cubic perovskite thallium manganese chloride
functional: r2SCAN
bulk modulus: 39 GPa

yttrium nickel borocarbide [I4/mmm]
functional: PET-OMAD, Reuss's bound at 300 K, on a structure that the potential relaxed and DFT didn't
bulk modulus: 185 GPa
expt.: bulk modulus = 201.6 GPa (single crystal, 77 K, from ultrasonic single-crystal elastic constants)

bixbyite indium(III) oxide [Ia-3]
functional: revPBE
bulk modulus: 134 GPa
expt.: bulk modulus = 194 GPa (powder, XRD equation of state)

uvarovite garnet Ca3Cr2Si3O12
functional: revTPSS
bulk modulus: 152 GPa
expt.: bulk modulus = 165.2 GPa (uvarovite)

Re2P [Pnma]
functional: BLYP
bulk modulus: 249 GPa
expt.: bulk modulus = 304 GPa (powder)

Y-124 [Cmmm]
functional: r²SCAN+rVV10, Reuss's bound, as under hydrostatic pressure
bulk modulus: 119 GPa
expt.: bulk modulus = 106 GPa (Birch equation fit to low-pressure data, with B'=39, neutron diffraction under pressure)

β-FeB [Pnma]
functional: revPBE+D3
bulk modulus: 311 GPa
expt.: bulk modulus = 248 GPa (powder, X-ray diffraction in a diamond anvil cell to 24 GPa)

BaMnF4 [Cmc21]
functional: vdW-DF-cx, Reuss's bound, as under hydrostatic pressure
bulk modulus: 50 GPa

corundum-type chromium(III) oxide
functional: LDA, Reuss's bound, as under hydrostatic pressure
bulk modulus: 217 GPa
expt.: bulk modulus = 232.5 GPa

B2 ruthenium aluminide
functional: PET-OMat, Reuss's bound at 300 K, on a structure that the potential relaxed and DFT didn't
bulk modulus: 188 GPa
expt.: bulk modulus = 208 GPa (polycrystal, experimental column of Table 8)

alpha-tin monoselenide [Pnma]
functional: PBE0
bulk modulus: 24 GPa
expt.: bulk modulus = 31 GPa (isothermal)

calcite-type zinc carbonate
functional: r²SCAN+D4
bulk modulus: 139 GPa
expt.: bulk modulus = 124 GPa (compression equation of state)

YCu2 [Imma]
functional: BLYP
bulk modulus: 74 GPa

perovskite YTiO3 [Pnma]
functional: PBE0
bulk modulus: 191 GPa
expt.: bulk modulus = 163 GPa (orthorhombic perovskite (GdFeO3 type), 295 K, synchrotron powder XRD in diamond-anvil cell)

rhodochrosite (manganese(II) carbonate)
functional: r²SCAN+U, Reuss's bound at 300 K
bulk modulus: 101 GPa
expt.: bulk modulus = 107 GPa

δ-titanium mononitride
functional: PET-MAD, Reuss's bound at 300 K, on a structure that the potential relaxed and DFT didn't
bulk modulus: 241 GPa
expt.: bulk modulus = 277 GPa